Computed values

Formula & Symmetry & System & Functional & Remark & Theoretical band gap [eV] & experimental value \\
\hline
AlSH & P1 & - & HSE06+D3(BJ) & - & 2.76 & - \\
RbLi2BiBrCl5 & P1 & - & DD-r²SCANH & - & 6.28 & - \\
CaRh2Y & P4/mmm, tetragonal & - & HSE03+SOC & - & 0.00 & - \\
C3GeSi4 & I-42m, tetragonal & +1% uniaxial strain along [110] & HSE06 & - & 0.75 & - \\
m-zirconium(IV) oxide & - & - & HSE06 & - & 5.18 & band gap = 5.5 eV \\
SrMg2Ti2O7 & Imm2 & at 12 GPa & DD-r²SCANH+SOC & - & 4.24 & - \\
Ag2InSb2Sn & Cm, monoclinic & - & r²SCAN-L & - & 0.00 & - \\
rocksaline MgMoN2 & - & +0.8% biaxial strain in the (11-20) plane & HSE03 & - & 1.13 & - \\
Cr7Ge & Pm-3, cubic & -1% biaxial strain in the (001) plane & HISS & - & 0.00 & - \\
AgBC4N4 & P-43m & +2.25% uniaxial strain along [111] & GLLB-SC & - & 7.33 & - \\
CoGe4Hf2TiV4 & Amm2, orthorhombic & at 15 GPa & HSE06 & - & 0.00 & - \\
MgHfN2 & R-3m & - & DD-PBE0 & - & 2.07 & - \\
HfHgTi & P4/nmm, tetragonal & - & HSE06 & - & 0.00 & - \\
CdSiSr2 & Amm2, orthorhombic & - & r²SCAN & - & 0.00 & - \\
Fr2NbSeCl5 & I4mm & +3% uniaxial strain along [001], other dimensions held & r²SCANh & - & 2.63 & - \\
In4AlPAs4 & Imm2 & - & HSE06 & - & 0.87 & - \\
Ba3O2P2Se6 & P-3m1, trigonal & -0.75% biaxial strain in the (0001) plane & HSE06 & - & 1.94 & - \\
As2Mn2Sr & P-3m1, trigonal & - & PBEsol+SOC & not the ground state & 0.00 & - \\
HfSeTe & C2/m, monoclinic & -0.75% biaxial strain in the (100) plane & r²SCAN & - & 0.00 & - \\
In5Al3P8 & Cm & on the lattice of In5Al3As8 & LDA & - & 0.55 & - \\
Ag2SSe3Y2 & Cm, monoclinic & - & r²SCAN0 & - & 3.66 & - \\
Te4TiZr & P2/m, monoclinic & -3% uniaxial strain along [001], other dimensions held & HSE03+SOC & - & 0.00 & - \\
B2NRh2Sr & I4/mmm, tetragonal & at 10 GPa & PBEsol & - & 0.00 & - \\
TiRuAl2 & F-43m & - & vdW-DF3-opt1 & - & 0.44 & - \\
Ta2Se3 & P21/m & - & WC & - & 0.00 & - \\
In3Al4P7 & R3m & - & HSE06 & - & 2.01 & - \\
BaLaS2 & C2/m, monoclinic & - & HSE06 & - & 0.00 & - \\
Al2CdI8Zn & P1, triclinic & - & rVV10 & - & 2.10 & - \\
GeSi4Sn3 & Cm, monoclinic & -2% uniaxial strain along [100] & HSE06 & - & 0.33 & - \\
WRuCoNi & Pmmm & +2% biaxial strain in the (001) plane & r²SCAN & - & 0.00 & - \\
Cd2Mg4Se5Te & P1, triclinic & - & vdW-DF3-opt1 & - & 1.57 & - \\
MoTa2W3 & Cmm2, orthorhombic & - & optPBE-vdW & - & 0.00 & - \\